{"compound": "Ba12PdPt5", "space_group": "C2/m, No. 12", "method": "r2SCAN+rVV10", "V/N [A^3/atom]": 44.5}
{"compound": "ScVRh2Sb2", "space_group": "Pmn21, No. 31", "method": "r²SCAN", "V/N [A^3/atom]": 19.3}
{"compound": "CoNi9Ga2", "space_group": "P4/mmm, No. 123", "method": "r²SCAN", "V/N [A^3/atom]": 10.9}
{"compound": "C6H5Cl2NO", "space_group": "P21/c", "method": "r2SCAN+rVV10", "V/N [A^3/atom]": 11.5, "experiment": "volume 12.05 Å³/atom (173 K, diffraction)"}
{"compound": "CoFeO(BO3) warwickite", "space_group": "Pnma, No. 62", "method": "r2SCAN+U", "V/N [A^3/atom]": 9.8}
{"compound": "RaGa(BO3)F2", "space_group": "P63/m, No. 176", "method": "r²SCAN", "V/N [A^3/atom]": 13.1}
{"compound": "TbAg2In", "space_group": "Fm-3m", "method": "r²SCAN", "V/N [A^3/atom]": 21.0, "experiment": "volume 20.50 Å³/atom (diffraction)"}
{"compound": "Dy2SiAt2", "space_group": "R-3m, No. 166", "method": "r2SCAN+rVV10", "V/N [A^3/atom]": 33.4}